Simulation summary

HSE run on monoclinic HfO₂ (space group P2₁/c) finished: theoretical smallest direct gap = 5.650 eV; vs experimental value: smallest direct gap 5.61 eV (monoclinic, powder, 300 K, diffuse reflectance)
LDA run on Hf2NbMoN4 (space group P3m1), +1.6% biaxial strain in the (0001) plane, other dimensions held finished: theoretical band gap = 0.00 eV
r²SCAN run on beta-Co finished: volume = 10.9 Å³/atom; vs experimental value: volume 11.13 Å³/atom (diffraction)
GFN1-xTB (tight binding) run on Bi₃TeSe₂ (space group P3̄m1), biaxial ε∥ = +1.5%, (0001) plane finished: volume = 28.3 Å³/atom
MACE-MPA-0 (machine-learned potential) run on NdMnO₃ (space group Pm3̄m) (remark: not the ground state) finished: volume = 12.0 Å³/atom; vs experimental value: NdMnO3 (Pnma): volume 11.90 Å³/atom (diffraction)
LAK run on Au₃Pd (space group Pmmn), in the Au₃In lattice finished: density of states within about 0.2 eV of the Fermi level = 0.299 states/eV per atom
GW (G0W0@PBE) run on zinc-blende GaP (space group F4̄3m) finished: theoretical band gap = 2.20 eV; vs experimental value: band gap 2.3 eV (zincblende, 300 K)
HSE run on Pb2TiSnO6 (space group Pmm2) finished: theoretical smallest direct gap = 3.079 eV
r²SCAN run on Cu₄In₃Sn (space group Pmm2), uniaxial strain ∥ [001]: +1.2% finished: longest distance from Sn to its first shell of neighbours = 2.803 Å, mean transverse strain = -0.403 %
GGA-PBE run on PtCu₄Al₂ (space group R3m), uniaxial strain ∥ [0001]: -0.8% finished: theoretical band gap = 0.00 eV
MACE-MPA-0 (machine-learned potential) run on ordered Hg₀.₅Cd₀.₅S₀.₅Se₀.₅ (space group P3m1) finished: volume = 28.6 Å³/atom
PBE+D3(BJ) run on ordered In₀.₅Ga₀.₅S₀.₅Se₀.₅ (space group R3m) finished: lowest optical phonon at the zone centre (negative if imaginary) = 50.98 cm⁻¹
r2SCAN+rVV10 run on ordered Sn₀.₅Si₀.₅O₂ (space group Cmmm) finished: volume = 9.8 Å³/atom
vdW-DF2 run on AuIn₄ (space group Ccce), biaxial ε∥ = +2%, (010) plane (remark: doubtful) finished: energy relative to the unstrained cell = 2.837 meV/atom
GGA-PBEsol run on Pb₂ZrSnO₆ (space group P4/mmm) finished: mean electron mass = 0.28 m_e
r²SCAN run on NbV4Si3 (space group I4/mcm), +3.6% biaxial strain in the (001) plane, other dimensions held finished: density of states within about 0.4 eV of the Fermi level = 0.746 states/eV per atom, mean in-plane stress, positive in tension = 15.58 GPa